At the DFT (PBEsol) level, EuCo4P3 [P4/mmm] shows a volume of 13 Å³/atom.
At the HSEsol level, TaCoPd6 [P-6m2] (constrained to the TaNbPd6 lattice) shows a calculated Eg of 0.0 eV.
According to HSE06 hybrid DFT, MnCr2SiSe6 [R3] ((0001) in-plane biaxial strain of -1%) has a unit cell dimension a of 6.345 Å, a unit cell dimension c of 17.44 Å, a theoretical density of 5.414 g/cm³, a mean NN distance of 2.480 Å, a shortest Mn–X distance (X in the first shell) of 2.577 Å and a distance from Mn to its farthest first-shell neighbor of 2.730 Å.
According to DFT-LDA, CdSbI [P21/m] (remark: without LO-TO splitting) has a maximum zone-center phonon frequency (no LO-TO splitting) of 194 cm^-1.
According to r2SCAN+D3(BJ), Hf2Zr2Se7Te [Pm] (+1.5% strain along [100], no Poisson relaxation) has a strain energy of 1.975 meV atom⁻¹ and a tension-positive uniaxial stress of 1.667 GPa.
According to r2SCAN meta-GGA, Fe5Ni3 [I4/mmm] has an enthalpy of formation of 0.0 eV atom⁻¹.
At the HSE06 hybrid DFT level, MoO3-II (sheared by +4.5% between the [100] and [010] axes) shows a strong-absorption onset (α = 10 μm⁻¹) of 4.284 eV, a reflectance at 589 nm of 17.39 %, a real refractive index (589 nm) of 2.431, an extinction coefficient at 589 nm of 0.000, a real refractive index (193 nm) of 1.893 and an extinction coefficient at 193 nm of 1.751. When unstrained MoO3 (Pnma) is measured, the refractive index is 2.3.
According to HSE06 hybrid DFT, Fe3Co4Ga2 [P-3m1] has a density of states N(E) averaged over approximately EF ± 0.2 eV of 0.264 states/eV per atom, a spin polarization P close to the Fermi level of -12.12 % and a largest local magnetic moment (spin contribution) of 3.288 μ_B.
According to r2SCAN meta-GGA, CuMnCl3I [P1] has a net magnetization of 0.7 μB per atom.
At the rev-vdW-DF2 level, HgCl2 [Pnma] (+4.5% biaxial strain in the (100) plane) (remark: doubtful: two programs disagree under rev-vdW-DF2) shows a volume of 29 Å³/atom. In the lab, unstrained HgCl2 (Pnma) shows a volume of 27.37 Å³/atom (diffraction).
According to DFT (PBEsol), CaIn3 [Pm-3m] has a min. optical phonon freq. at Γ (imag. as negative) of 77.46 cm^-1.
According to r2SCAN meta-GGA, Sc8Fe3RuPd4 [I4/mmm] (under uniaxial strain of +1% in the [001] direction) has a volume of 17 Å³/atom.
According to DFT (PBEsol), GeSn3 [Pmmn] has a density of states N(E) averaged over approximately EF ± 0.2 eV of 0.064 states/eV per atom.
According to PET-OMat-S (machine-learned potential), BaSrMn4O8 [P-31m] has a C11 of 96.32 GPa, a C12 of 96.89 GPa, a C13 of 48.52 GPa, a C33 of 98.64 GPa and a C44 of 18.10 GPa.
According to GFN1-xTB (tight binding), Ti4MoCN2 [P-6m2] has a C44 of 73.79 GPa, a Hill-averaged Poisson ratio of 0.308, a polycrystalline longitudinal sound velocity of 7.176 km/s, a transverse wave speed cT in a polycrystalline solid of 3.777 km/s and a Debye temperature derived from elastic moduli of 551.3 K.
According to r2SCAN-L, Pb3CdS2Se2 [R-3m] (remark: doubtful: it includes the strain energy of another functional's geometry) has an enthalpy of formation of -0.7 eV atom⁻¹.
At the HSE06 hybrid DFT level, WAs [P4/nmm] shows a density of states N(E) averaged over approximately EF ± 0.2 eV of 0.358 states/eV per atom and a Fermi velocity averaged over the Fermi surface of 8.250 10⁵ m/s.
At the r2SCAN meta-GGA level, Ag3PS4 [I-42m] (-3% biaxial strain in the (001) plane, other dimensions held) shows a calculated Eg of 1.6 eV. When unstrained Ag3PS4 (Pmn21) is measured, the band gap is 2.43 eV (powder, diffuse reflectance).
According to r2SCAN meta-GGA, RbDyO2 [R-3m] has a net magnetization of 1.3 μB per atom.
According to WC, chalcopyrite AuInSe2 (remark: doubtful: it includes the strain energy of another functional's geometry) has an enthalpy of formation of -0.2 eV atom⁻¹.
At the PBEsol+SOC level, LuScSi [I4/mmm] shows a calculated Eg of 0.0 eV.
At the DFT-LDA level, C12H36Cl12O6S6Tc3 [P-1] (3 GPa) shows a largest local magnetic moment (spin contribution) of 2.183 μ_B.
At the r2SCAN meta-GGA level, CrMnRh4Al2 [P4/mmm] shows a density of states N(E) averaged over approximately EF ± 0.2 eV of 0.417 states/eV per atom, a spin polarization P close to the Fermi level of 75.96 %, a Hill-averaged shear modulus GH of 104.4 GPa, a VRH Young's modulus of 267.5 GPa, a C11 of 355.3 GPa and a C12 of 98.22 GPa.
According to PBEsol+DMFT, FeCuSi [Cmcm] (8 GPa) has a largest screened d-shell local moment in the paramagnetic phase of 0.706 μ_B, a maximum instantaneous local moment of a d shell of 1.817 μ_B and a quasiparticle mass enhancement factor m*/mb of 1.974.